{"formula": "substitutional N on the O site in amorphous In-Zn-O (In:Zn = 1:5)", "case": "at an O site originally bonded to Zn at 2.08 Å, Zn at 2.08 Å, In at 2.20 Å, In at 2.31 Å, Fermi level at the conduction band minimum, against ½N2 and ½O2", "xc": "HISS", "remark": "a learned potential made the glass; not checked against measurements, and a related check on crystals missed; one site in one model", "E_f (q = +1) [eV]": 5.88, "E_f (q = -1) [eV]": 3.71}
{"formula": "elemental lithium (Li)", "sg": "Fm-3m", "xc": "PBEsol", "unit-cell parameter a [angstrom]": 4.323, "measured": "a = 4.404 Å (compiled diffraction value)"}
{"formula": "clean (0001)-oriented α-Al2O3 surface", "case": "surface Al atom (bonded to 3 O, and to N of the adsorbate; 0.3 Å above the adsorbate-free surface's top heavy atom) beside intact adsorbed SiH2(NEt2)2, coverage 0.73 per nm²", "xc": "r2SCAN+rVV10", "remark": "partly dissociated, with a bond stretched by over 18%", "shortest Al-O bond distance [angstrom]": 1.73, "maximum bond distance r_max(Al–O) [angstrom]": 1.74, "Al–N(ads) bond length [angstrom]": 1.90}
{"formula": "layer of surface-bound CH on a (110) slab of tetragonal MoSi2 terminated by both Mo and Si atoms", "case": "1.25 nm² cell", "xc": "RPBE//rev-vdW-DF2", "remark": "not checked against measurements; the surface itself rearranges; may be far too high, as forms that rebuild the surface were set aside", "average formation energy per adsorbed species at 9.6 per square nanometre, relative to CH4 and H2 in the gas phase [eV]": 2.05}
{"formula": "SO + Cl⁺ dissociation channel of isolated SOCl⁺", "xc": "ωB97M-V//ωB97X-D3(BJ)", "remark": "not checked against measurements", "reaction energy for dissociation at 0 K [eV]": 5.86}
{"formula": "chlorine-covered silicon (001) 2×1 surface", "case": "reaction SiH4(g) + Cl* → SiH3* + HCl(g) (exchange with a surface group; the two bonds swap partners) at a surface Ge atom next to Ge, 2.36 nm² cell", "xc": "ωB97M-V//r2SCAN+rVV10", "remark": "not checked against measurements; other bonds change too", "energy barrier measured from the adsorbed state [eV]": 1.70, "transition-state energy relative to the separated reactants [eV]": 1.54, "reverse activation energy from the adsorbed products [eV]": 1.32}
{"formula": "Sb + Ta system (two neutral atoms in free space)", "case": "lowest electronic state found, relative to the separate atoms", "xc": "scalar-relativistic CCSD(T)", "remark": "not checked against measurements; lacks spin-orbit coupling, which matters here", "interaction energy at a separation of 1.8 Å [eV]": 8.349, "interaction energy at a separation of 2 Å [eV]": 1.188, "interaction energy at a separation of 2.2 Å [eV]": -1.843, "interaction energy at a separation of 2.4 Å [eV]": -2.728}
{"formula": "free-standing (011) slab of monoclinic (P21/c) Hf0.5Zr0.5O2 with 12 cation layers", "case": "Hf and Zr in alternate planes, bare", "xc": "r2SCAN+rVV10", "remark": "this method missed its lab check", "interlayer relaxation between cation layers 1 and 2 relative to the bulk (numbered from the surface, averaged over both faces) [%]": -17.4, "interlayer relaxation between cation layers 2 and 3 relative to the bulk (numbered from the surface, averaged over both faces) [%]": 6.0, "interlayer relaxation between cation layers 3 and 4 relative to the bulk (numbered from the surface, averaged over both faces) [%]": -2.8, "interlayer relaxation between cation layers 4 and 5 relative to the bulk (numbered from the surface, averaged over both faces) [%]": 0.9, "interlayer relaxation between cation layers 5 and 6 relative to the bulk (numbered from the surface, averaged over both faces) [%]": -0.6, "interlayer relaxation between cation layers 6 and 7 relative to the bulk (numbered from the surface, averaged over both faces) [%]": 0.3}
{"formula": "cyclo[C(CH2CH3)(SiCl)CHCHCHCH] on Si-terminated IrSi(011) (axes b < a < c)", "xc": "rev-vdW-DF2", "shortest interfacial Si–Ir bond, adsorbate Si to surface Ir [angstrom]": 2.35, "shortest interfacial C–Si bond, adsorbate C to surface Si [angstrom]": 1.92, "shortest interfacial C–Ir bond, adsorbate C to surface Ir [angstrom]": 2.42, "maximum C-C bond length within the adsorbate [angstrom]": 1.59, "d(C–Si) in the adsorbate [angstrom]": 1.95, "d(Si–Cl) in the adsorbate [angstrom]": 2.16}
{"formula": "normal-density amorphous SiO2 generated by bond switching", "case": "reaction Si-O + NH3 → Si-NH2 + H-O of one molecule with one Si-O bond, at one 1.62 Å bond picked as typical, with the attacked Si bonded to 4 O, and the leaving O to 2 Si at an angle of 157° to the bond, in the product", "xc": "r2SCAN+rVV10", "remark": "the glass is a bond-switching model", "q_Bader(attacked Si) [e]": 3.24, "Bader charge on the leaving O atom [e]": -1.46, "QTAIM charge of the molecule's N atom [e]": -1.63, "Bader charge on the transferred H atom [e]": 0.65}
{"formula": "Cd diffusion along the Σ5 (210)[001] symmetric tilt grain boundary in fcc Cu", "xc": "r2SCAN", "remark": "this method missed its lab check", "excess energy of Cd on a substitutional site over the most favorable Cd configuration there [eV]": 0.06, "substitutional cadmium–copper vacancy pair energy relative to the most stable cadmium state there [eV]": 0.00}
{"formula": "anatase TiO2", "sg": "I41/amd", "case": "Cu on Ti's site", "xc": "HSE06", "remark": "this method missed its lab check on levels", "zero-phonon transition energy for electron capture by the q = -1 defect [eV]": 2.10, "structural relaxation energy after a defect of charge -1 captures an electron [eV]": 0.97, "mean energy of the phonons coupled to electron capture by a center of charge -1 [meV]": 76, "Huang–Rhys factor S (lower bound, electron capture, q = -1)": 12.7, "classical electron capture barrier ΔE_b (initial charge -1) [eV]": 0.33, "PL band maximum ħω_max for radiative capture of a CBM electron in charge state -1 [eV]": 1.13}